| compound | space group | case | lab value | theory | remark | ω_max(Γ) [cm-1] |
|---|---|---|---|---|---|---|
| monoclinic ordered AlP0.25Sb0.5As0.25 | Pm, No. 6 | - | - | MACE-MPA-0 (machine-learned potential) | without LO-TO splitting | 383 |
| Sc2CoZn4Pb4 | Pmm2 | - | - | SevenNet-l3i5 (machine-learned potential) | without LO-TO splitting | 220 |
| trigonal MgSnAs2 | P3m1, No. 156 | - | - | SevenNet-l3i5 (machine-learned potential) | without LO-TO splitting | 270 |
| rhombohedral Ge7C | R3, No. 146 | - | - | SevenNet-l3i5 (machine-learned potential) | without LO-TO splitting | 540 |
| trigonal Zr3Mo3CN5 | P3m1, No. 156 | - | - | MACE-MPA-0 (machine-learned potential) | without LO-TO splitting | 494 |
| rhombohedral AlGaCO | R3m, No. 160 | at p = 10 GPa | - | DFT (PBE) | without LO-TO splitting | 739 |
| tetragonal Cs2AuBiBr6 | P4/mmm, No. 123 | - | - | WC | without LO-TO splitting | 163 |
| WC-type tungsten mononitride | - | - | - | PET-OMat-S (machine-learned potential) | without LO-TO splitting | 388 |
| NiCuAl2 | P-6m2 | - | - | DFT (PBE) | without LO-TO splitting | 336 |
| SiC | P63/mmc | at 8 GPa | SiC (3-layer polytype, F-43m) at ambient pressure: highest zone-centre phonon 795 cm⁻¹ (Raman) | DFT-LDA | without LO-TO splitting | 1066 |
| TlAlPAs | P3m1 | - | - | PBE+D3 | without LO-TO splitting | 365 |
| orthorhombic ordered Mg0.25Cd0.25Zn0.5O | Amm2, No. 38 | uniaxial strain ε = +0.8% along [010] | - | DFT (PBEsol) | without LO-TO splitting | 576 |
| trigonal ordered Sn0.5Ge0.5S0.5Se0.5 | P3m1, No. 156 | - | - | DFT (PBEsol) | without LO-TO splitting | 259 |
| zincite (zinc(II) oxide) | - | - | highest zone-centre phonon 551.7 cm⁻¹ (single crystal, 10 K, inelastic neutron scattering) | SevenNet-l3i5 (machine-learned potential) | without LO-TO splitting | 512 |
| BaSrZr2O6 | R3m | - | - | MACE-MPA-0 (machine-learned potential) | without LO-TO splitting | 777 |
| orthorhombic AgSbF4 | Cmmm, No. 65 | - | - | PET-MAD-S 1.6 (machine-learned potential) | without LO-TO splitting | 435 |